Computed values

The (103) surface of LaCu2Ge2 [I4/mmm] was studied in r2SCAN, where its work function equals 3.89 eV. The (0001) surface of RbHfSe2 [P-3m1] was studied in r²SCAN+rVV10, where its work function equals 2.39 eV. Within r2SCAN, the (001) surface of Sr3Au11 [Immm] is found to have a work function of 3.37 eV. The (321) surface of BaZn [Pm-3m] was studied in r2SCAN, where its work function equals 2.23 eV. Within r2SCAN, the (10-11) surface of ScSe [P63/mmc] is found to have a work function of 2.71 eV. The (112) surface of NbMo3 [Immm] was studied in r2SCAN, where its work function equals 4.49 eV. The (01-12) surface of Sc3IrZn2 [P-3m1] was studied in r2SCAN, where its work function equals 3.86 eV. Within r2SCAN, the (010) surface of Sc2Rh3Ge5 [C2/c] is found to have a work function of 4.56 eV. Within r2SCAN, the (0001) surface of ThHg6 [R-3] is found to have a work function of 3.96 eV. The (103) surface of Y2Ga [Pnma] was studied in r²SCAN+rVV10, where its work function equals 3.37 eV. Within r2SCAN, the (001) surface of zirconium silicon selenide [P4/nmm] is found to have a work function of 4.85 eV. The (101) surface of Tl5Hg2Te5 [C2/m] was studied in r²SCAN+rVV10, where its work function equals 4.65 eV. The (0001) surface of 2H-tantalum(IV) sulfide [P6_3/mmc] was studied in r²SCAN+rVV10, where its work function equals 6.12 eV. In the lab, TaS2 (P63/mmc) shows a work function of 5.6 eV. The (001) surface of NbW2Mo8 [C2/m] was studied in r2SCAN, where its work function equals 3.72 eV. The (11-1) surface of Ba3Ge2N2 [P21/m] was studied in r2SCAN, where its work function equals 1.84 eV. The (001) surface of Sc2SbSe [Pmmn] was studied in r2SCAN, where its work function equals 3.65 eV. The (110) surface of NdPt3B [P4mm] was studied in r2SCAN, where its work function equals 3.85 eV. Within r2SCAN, the (311) surface of Ca5Rh2 [C2/c] is found to have a work function of 2.67 eV. Within r2SCAN, the (110) surface of Tl2Mn2O7 [Fd-3m] is found to have a work function of 6.23 eV. Within PBEsol, the (103) surface of Co4Be3B [P4/mmm] is found to have a work function of 4.92 eV. Within r2SCAN, the (112) surface of Hf2Ge [I4/mcm] is found to have a work function of 3.67 eV. The (310) surface of V3InN [Pm-3m] was studied in r2SCAN, where its work function equals 3.98 eV. The (001) surface of Nb4Cr2Si5 [Ibam] was studied in r2SCAN, where its work function equals 3.91 eV. The (102) surface of ThCr2Si2-type SrPd2Sb2 was studied in r2SCAN, where its work function equals 3.60 eV.